| formula | symmetry | system | functional | remark | result | lab value |
|---|---|---|---|---|---|---|
| ordered Sc0.875In0.125N | Cmmm | - | r²SCAN+rVV10 | - | mean electron mass 0.30 m_e | - |
| Cd1 Mn2 O4 Zn1 | I-42m | - | GGA-PBEsol | not the ground state | density of states within about 0.2 eV of the Fermi level 0.211 states/eV per atom; spin polarisation near the Fermi level 85.42 %; largest spin moment on one atom 4.012 μB | - |
| GaAl3N4 | R3m | at 8 GPa | HSE | - | calculated smallest direct gap 4.763 eV | GaAl3N4 (alloy, P63mc): band gap 5.2 eV (film, doped, 295 K, photoluminescence) |
| ZrPdAl | P63/mmc | - | PET-OMat-S (machine-learned potential) | - | bulk modulus 125 GPa | - |